Computed values

crystal & space group & case & experiment & method & remark & result \\
\hline
HfNb2Ge & - & (001)-oriented film, about 8 Å thick (on the ordered crystal's own axes) & - & r²SCAN & - & DOS within ~0.2 eV of E_F 0.888 states/eV per atom \\
orthorhombic Cd2Pb3Sn3S8 & Pmm2 & - & - & revM06 & doubtful: it includes the strain energy of another functional's geometry & energy relative to the composition-weighted average of Pb5Sn3S8 and Cd5Sn3S8 in their Pmm2 forms 11.31 meV atom⁻¹ \\
Mn2Pd3 & I4/mmm & Pt substituting for Pd (next to 5 Mn and 9 Pd), 16.7% Pt & - & OFR2 & not the ground state; doubtful: the cells may differ in a second way, such as a distortion that only some of them made, so their differences needn't come from the stated change & DOS within ~0.4 eV of E_F 0.468 states/eV per atom; DOS spin polarization near E_F -14.92 % \\
monoclinic Ca2MnSbO6 & C2/m & - & - & PBEsol & not the ground state & highest spin moment of any atom 3.270 μB \\
tetragonal SrBe2N2 & I4/mcm & (1 0 0) slab, 5.6 Å film & - & HSE12 & - & theoretical energy gap 2.61 eV \\
hexagonal Ta2WN3 & P-6m2 & (11-20) slab, 4.4 Å film & - & PBEsol & - & DOS within ~0.2 eV of E_F 0.896 states/eV per atom \\
monoclinic Sn5SSe4 & C2/m & (1 0 0) slab, 12.1 Å film & - & LDA & doubtful: it includes the strain energy of another functional's geometry & surface energy 0.51 J/m² \\
monoclinic Ca2CuGe2 & C2/m & - & - & HSE06 & - & DOS within ~0.2 eV of E_F 0.266 states/eV per atom \\
θ-TaN & - & - & volume = 10.78 Å³/atom (diffraction) & PBEsol & - & V/N 10.6 Å³ per atom \\
TiS3 & Cmcm & sheet, 3 layers & - & HLE17 & - & ionization potential 6.89 eV \\
HfVCo4 & F-43m & - & - & HSE06 & - & DOS within ~0.4 eV of E_F 0.419 states/eV per atom; DOS spin polarization near E_F -21.81 %; highest spin moment of any atom 1.685 μB \\
Co3Pd & P4/mmm & - & - & r²SCAN & - & DOS within ~0.4 eV of E_F 0.795 states/eV per atom; DOS spin polarization near E_F -64.84 %; highest spin moment of any atom 2.008 μB \\
monoclinic Hg3Zn4Te7 & Cm & Cu substituting for Zn (site 4 of 4), 1 in 12 & - & PET-OMat-S (machine-learned potential) & - & energy of substitution 0.82 eV \\
RbBeCl3 & Cmc21 & (010) surface, 6.9 Å film & - & r²SCAN & - & ionization potential 7.09 eV \\
Mn2ClI5 & Amm2 & - & - & vdW-DF2 & - & DOS within ~0.4 eV of E_F 0.651 states/eV per atom; DOS spin polarization near E_F 71.12 %; highest spin moment of any atom 3.707 μB \\
BaAgCuSe2 & Cmme & - & - & HSE06 & - & V/N 24.7 Å³ per atom \\
orthorhombic HfSnO4 & Pmmm & La substituting for Hf (site 2 of 2), 1 in 4 & - & PBEsol & - & energy of substitution 4.06 eV \\
orthorhombic HHgOF & Pmn21 & - & HHgOF (P212121): volume = 12.59 Å³/atom (diffraction) & r²SCAN & - & V/N 12.5 Å³ per atom \\
hexagonal TaSi2 & - & (11-20) slab, 10.3 Å film & - & PBEsol & - & surface energy 2.55 J/m² \\
Mg3PdAu & Cmcm & (110) surface, 9.0 Å film & - & r²SCAN & - & mean NN distance 2.684 Å; height difference between the highest and lowest nuclei in the film 8.419 Å; shortest nearest-neighbor distance 2.569 Å \\
triclinic Pb4SeTe3 & P-1 & In substituting for Pb (next to 1 Se and 5 Te), 1 in 16 & - & PBEsol & - & energy of substitution 0.46 eV \\
NaZr2AsTe2 & R-3m & neutral Te interstitial, 24-atom cell, from the pure elements & - & HSE06 & doubtful: it includes the strain energy of another functional's geometry & energy of formation 2.20 eV \\
tetragonal YFeGe & I4/mmm & (1 0 0) slab, 8.0 Å film & - & SevenNet-l3i5 (machine-learned potential) & - & surface energy 1.22 J/m² \\
Y2Ga3Al3 & Pmmm & neutral Ga-on-Y antisite, 32-atom cell & - & PBEsol & - & DOS within ~0.4 eV of E_F 0.379 states/eV per atom \\